Within r2SCAN+rVV10, tetragonal TiMo2 [I4/mmm, no. 139] is found to have an atomic volume of 16 Å3/atom. Measurements on PbSe (Fm-3m) find a volume of 28.45 Å³/atom (120 K, diffraction). rock-salt PbSe [Fm-3m, no. 225] was studied in PET-OMAD-S (machine-learned potential), where its atomic volume equals 28 Å3/atom. L12 Ni3Si (under uniaxial strain of -1.6% in the [111] direction) was studied in PET-MAD-S 1.6 (machine-learned potential), where its atomic volume equals 10 Å3/atom. Measurements on CaC2 (P-1) find a volume of 16.32 Å³/atom (diffraction). Within PBEsol, CaC2-I [I4/mmm, no. 139] is found to have an atomic volume of 15 Å3/atom. Within PBEsol, cubic MgZn3O4 [Pm-3m, no. 221] is found to have an atomic volume of 10 Å3/atom. When BP (F-43m) is measured, the volume is 11.77 Å³/atom (diffraction). Within PBE, c-BP is found to have an atomic volume of 12 Å3/atom. Within LDA, NaGe2 [P-3m1] is found to have an atomic volume of 22 Å3/atom. In experiments on Re (P63/mmc), the volume is 14.71 Å³/atom (diffraction). Re [Fm-3m] was studied in LDA, where its atomic volume equals 14 Å3/atom. Measurements on MoB2 (P6/mmm) at ambient pressure find a volume of 8.36 Å³/atom (diffraction). alpha-MoB2 [P6/mmm, no. 191] (pressurized to 5 GPa) was studied in PBEsol, where its atomic volume equals 9 Å3/atom. Experimentally, YC2 (I4/mmm) has a volume of 13.95 Å³/atom (diffraction). tetragonal YC2 was studied in r2SCAN, where its atomic volume equals 14 Å3/atom. As measured, SnSe (Fm-3m) has a volume of 27.27 Å³/atom (diffraction). Within PBE, rock-salt SnSe [Fm-3m, no. 225] is found to have an atomic volume of 28 Å3/atom. Experimentally, TaN (P-62m) has a volume of 11.34 Å³/atom (diffraction). epsilon-TaN [P-62m, no. 189] was studied in MACE-MPA-0 (machine-learned potential), where its atomic volume equals 11 Å3/atom. TaZr2C2N [P3m1] was studied in PET-OMAD-S (machine-learned potential), where its atomic volume equals 12 Å3/atom. As measured, CaGaSnH (P3m1) has a volume of 20.68 Å³/atom (diffraction). trigonal CaGaSnH [P3m1, no. 156] was studied in PET-OMAD-S (machine-learned potential), where its atomic volume equals 19 Å3/atom. In experiments on CaCu2Si2 (I4/mmm), the volume is 16.32 Å³/atom (diffraction). tetragonal CaCu2Si2 [I4/mmm, no. 139] was studied in LDA, where its atomic volume equals 15 Å3/atom. Experiment gives unstrained LiF (Fm-3m) a volume of 8.17 Å³/atom (diffraction). Within PBEsol, cubic LiF [Fm-3m, no. 225] (ε_biax = +1% in the (111) plane) is found to have an atomic volume of 8 Å3/atom. As measured, unstrained ZnO (P63mc) has a volume of 11.80 Å³/atom (diffraction). cubic ZnO [F-43m, no. 216] (ε_biax = +1% in the (111) plane) was studied in PET-OMat-S (machine-learned potential), where its atomic volume equals 13 Å3/atom. tetragonal InSn [P4/mmm, no. 123] was studied in PBEsol, where its atomic volume equals 26 Å3/atom. Within SCAN, half-Heusler HfNiSi is found to have an atomic volume of 16 Å3/atom. Zr3TiN4 [Pm-3m] was studied in vdW-DF-cx, where its atomic volume equals 11 Å3/atom. As measured, unstrained CoSi2 (Fm-3m) has a volume of 12.87 Å³/atom (diffraction). fluorite-type CoSi2 [Fm-3m] (-2% uniaxial strain along [001]) was studied in PET-OMat-S (machine-learned potential), where its atomic volume equals 13 Å3/atom. Within PBEsol, tetragonal K4Li4Te3S [I4mm, no. 107] is found to have an atomic volume of 27 Å3/atom. When ScCl3 (R-3) is measured, the volume is 26.11 Å³/atom (293 K, diffraction). Within r2SCAN, ScCl3 [Pm-3m] is found to have an atomic volume of 31 Å3/atom. Within PBEsol, hexagonal MgZnSe2 [P6_3mc, no. 186] is found to have an atomic volume of 24 Å3/atom. As measured, unstrained Rb (Im-3m) has a volume of 88.37 Å³/atom (77 K, diffraction). cubic Rb [Im-3m, no. 229] (ε_biax = -1.6% in the (001) plane) was studied in PBEsol (remark: doubtful: the k-mesh, or the interpolation on it, may be too coarse), where its atomic volume equals 87 Å3/atom. Within PBEsol, B1 HfC is found to have an atomic volume of 12 Å3/atom. Within r2SCAN, Hf2TiNbN4 [I-4m2] is found to have an atomic volume of 11 Å3/atom. Within PET-MAD-S 1.6 (machine-learned potential), monoclinic TiAl [P2/m, no. 10] is found to have an atomic volume of 16 Å3/atom. In the lab, LaSCl (Pbcm) shows a volume of 28.01 Å³/atom (diffraction). Within PBEsol, LaSCl [P4/nmm] is found to have an atomic volume of 23 Å3/atom. TiHfC2 [I41/amd] was studied in PBEsol, where its atomic volume equals 11 Å3/atom. tetragonal SnSi5 [I-4m2, no. 119] (ε_biax = -3% in the (001) plane) was studied in LDA, where its atomic volume equals 21 Å3/atom. Experimentally, CdAs2O6 (P-31m) has a volume of 10.91 Å³/atom (293 K, diffraction). trigonal CdAs2O6 [P-31m, no. 162] was studied in LDA, where its atomic volume equals 11 Å3/atom.